formula, space group, case, theory, remark, volume [Å³/atom], lab value
In2NP, "P-4m2, tetragonal", -, PBEsol, -, 20.0, -
HfTaSe4, P2/m, -, PBE+D3(BJ), -, 22.4, -
Mg3Zn5O8, "Pm, monoclinic", -1% [001] uniaxial strain, rigid-ion Morse (force field), -, 11.8, -
ScTiC2, "R-3m, rhombohedral", -2% [0001] uniaxial strain, PBEsol, -, 11.0, -
PdNi3Sn4, Pm, +2% biaxial strain in the (100) plane, PET-OMAD-S (machine-learned potential), -, 17.0, -
HfZrO4, P21/m, +1% uniaxial strain along [100], PBEsol, -, 11.0, -
TiWAl6, "C2/m, monoclinic", +1.5% [010] uniaxial strain, EAM (force field), doubtful: it relaxed to a cell whose proportions differ from the given one's by over 8%, 16.9, -
Ga5AlP6, P3m1, -, PBE, -, 20.9, -
TaW2N3, "Cm, monoclinic", -, PBEsol, -, 10.3, -
Nb2CN, "Imm2, orthorhombic", (001) plane strained biaxially by +1.5%, PBEsol, -, 11.2, -
GaTe (gallium(II) telluride), "P6_3mc, hexagonal", -, PBE+D3(BJ), -, 29.9, GaTe (C2/m): volume = 29.94 Å³/atom (diffraction)
Pb2ZrNbO6, "P4/mmm, tetragonal", (001) plane strained biaxially by +2%, PBEsol, -, 14.1, -
Sr2CoVO6, "P4/mmm, tetragonal", -, MACE-MPA-0 (machine-learned potential), -, 11.9, -
Cd5BeS3Se3, "P3m1, trigonal", -, r2SCAN, -, 25.1, -
HfZrSe4, "R-3m, rhombohedral", (0001) plane strained biaxially by -3%, PBEsol, -, 20.7, -
NaBiS2 (sodium bismuth disulfide), "P4/mmm, tetragonal", at a pressure of 4 GPa, PBEsol, -, 21.1, -